Calculated properties

Compound; Symmetry; System; observed; Method; Result
V3NaO8; P21/m; -; b = 3.61, c = 7.345 Å (powder X-ray diffraction, on the paper's own axes); DFT (PBEsol); "unit cell dimension a 7.337 Å; b 3.564 Å; unit cell dimension c 12.07 Å; lattice parameter β (conventional cell) 107.6 degrees"
InGa2SbBi2; P3m1; Si_Ga (next to 4 Bi), site fraction 1/8; -; DFT (r2SCAN); "unit cell dimension a 4.553 Å; unit cell dimension c 11.14 Å; ⟨d⟩ from the doped site to its 4 NNs 2.754 Å; change in cell volume per atom 0.577 %"
AlGaAsSb; P3m1; Cd_Ga (site 1 of 4), site fraction 1/12; -; DFT (PBEsol); "unit cell dimension a 4.157 Å; unit cell dimension c 27.65 Å; ⟨d⟩ from the doped site to its 4 NNs 2.683 Å; change in cell volume per atom 0.486 %"
ordered Hf0.5Zr0.5N; P4/mmm; W_Hf, site fraction 1/8; -; DFT (PBE); "unit cell dimension a 3.222 Å; unit cell dimension c 4.556 Å; ⟨d⟩ from the doped site to its 6 NNs 2.300 Å; change in cell volume per atom -0.890 %"
GeBi2Te4; R-3m; Al substituting for Ge, 1 in 4; -; rev-vdW-DF2; "unit cell dimension a 4.353 Å; unit cell dimension c 41.34 Å; ⟨d⟩ from the doped site to its 6 NNs 2.938 Å; change in cell volume per atom -0.617 %"
ordered Si0.5Sn0.5; Imm2; Mg_Si (site 2 of 3), site fraction 1/15; -; DFT (r2SCAN); "unit cell dimension a 4.269 Å; b 4.278 Å; unit cell dimension c 18.06 Å; ⟨d⟩ from the doped site to its 4 NNs 2.724 Å; change in cell volume per atom 1.598 %"
Mg5PbS2Se4; Cm; -; -; DFT (r2SCAN); "unit cell dimension a 18.12 Å; b 4.179 Å; unit cell dimension c 8.682 Å; ρ_calc 3.667 g cm⁻³; mean nearest-neighbour distance 2.536 Å; lattice parameter β (conventional cell) 102.4 degrees"
NaCl-type LaSb; -; -; a = 6.501 Å; DFT (PBEsol); "unit cell dimension a 6.452 Å; ρ_calc 6.447 g cm⁻³; mean nearest-neighbour distance 3.226 Å; minimum interatomic distance 3.226 Å"
ordered InP0.75As0.25; Amm2; -; -; DFT (PBE); "unit cell dimension a 4.246 Å; b 8.489 Å; unit cell dimension c 12.00 Å"
Sn3Ge4Si5; P3m1; -; -; DFT (r2SCAN); "unit cell dimension a 4.085 Å; unit cell dimension c 20.30 Å"
Au9HgSn2; C2; -; -; DFT (PBE); "unit cell dimension a 9.147 Å; b 5.265 Å; unit cell dimension c 10.05 Å; ρ_calc 15.81 g cm⁻³; mean nearest-neighbour distance 2.915 Å; lattice parameter β (conventional cell) 106.5 degrees"
Hf2SSe3; P3m1; P substituting for S, 1 in 4; -; r2SCAN+D3(BJ); "unit cell dimension a 3.715 Å; unit cell dimension c 12.08 Å; ⟨d⟩ from the doped site to its 3 NNs 2.539 Å; change in cell volume per atom -1.291 %"